First-principles data

Within revPBE, the scandium lutetium oxide ScLuO<sub>3</sub> in P3m1 is found to have a calculated band gap E<sub>g</sub> of 3.53 eV.
Within DFT (r2SCAN), 1T-TaSe<sub>2</sub> (external pressure of 2 GPa) is found to have a calculated band gap E<sub>g</sub> of 0.00 eV. In the lab, TaSe2 (phase not stated) at ambient pressure shows a band gap of 0 eV (a metal, no gap).
the silver oxide Ag<sub>2</sub>O<sub>3</sub> in Fdd2 (uniaxial [001] strain of -1%) was studied in DFT (PBEsol), where its calculated band gap E<sub>g</sub> equals 0.41 eV.
Within DFT (r2SCAN), the magnesium tin oxide MgSn<sub>5</sub>O<sub>6</sub> in Cm (external pressure of 10 GPa) (remark: doubtful: the gap is so narrow that the bands may be crossed or inverted) is found to have a calculated band gap E<sub>g</sub> of 0.10 eV.
Within DFT (PBEsol), ordered W<sub>0.5</sub>Mo<sub>0.5</sub>N in P-6m2 (62% unlike-species pairs, P-6m2 ordering) is found to have a calculated band gap E<sub>g</sub> of 0.00 eV.
AlBN<sub>2</sub> in R3m ((0001) in-plane biaxial strain of +1%, no out-of-plane cell relaxation) was studied in DFT-LDA, where its calculated band gap E<sub>g</sub> equals 3.09 eV.
ordered Hf<sub>0.25</sub>Zr<sub>0.25</sub>Ti<sub>0.5</sub>O<sub>2</sub> in Cm was studied in DFT (PBEsol), where its calculated band gap E<sub>g</sub> equals 2.89 eV.
zinc-blende GaSb (cell parameters taken from AlSb) was studied in TASK, where its calculated band gap E<sub>g</sub> equals 0.66 eV. Measurements on unstrained GaSb (zincblende, F-43m) find a band gap of 0.81 eV (4 K).
Within DFT-LDA, ZrNbTi2O8 in C222 is found to have a calculated band gap E<sub>g</sub> of 0.00 eV.
Within DFT (PBEsol), InPS<sub>4</sub> in I-4 (uniaxial [001] strain of -3%) is found to have a calculated band gap E<sub>g</sub> of 2.24 eV. Experimentally, unstrained InPS4 (I-4) has a band gap of 3.44 eV.
Within DFT (r2SCAN), orthorhombic LiInSe<sub>2</sub> is found to have a calculated band gap E<sub>g</sub> of 2.17 eV. In experiments on it, the band gap is 2.86 eV.
Within hybrid DFT (HSE06), a sheet of GeTe is found to have a calculated band gap E<sub>g</sub> of 1.16 eV.
Within PBE+rVV10L, ordered AgIn<sub>0.5</sub>Ga<sub>0.5</sub>Se<sub>2</sub> in I-4 (remark: doubtful: the gap is so narrow that the bands may be crossed or inverted) is found to have a calculated band gap E<sub>g</sub> of 0.09 eV. Experimentally, AgIn0.5Ga0.5Se2 (alloy, I-42d) has a band gap of 1.4 eV (optical transmission edge).
ordered Ta<sub>0.5</sub>Nb<sub>0.5</sub>C in R-3m ((0001) in-plane biaxial strain of +3.6%, no out-of-plane cell relaxation) was studied in DFT (PBE), where its calculated band gap E<sub>g</sub> equals 0.00 eV.
Within HSE06@PBE, RbAgO in I4/mmm is found to have a calculated band gap E<sub>g</sub> of 3.02 eV.
Hf2SnSiO8 in Cmm2 was studied in hybrid DFT (HSE06), where its calculated band gap E<sub>g</sub> equals 4.43 eV.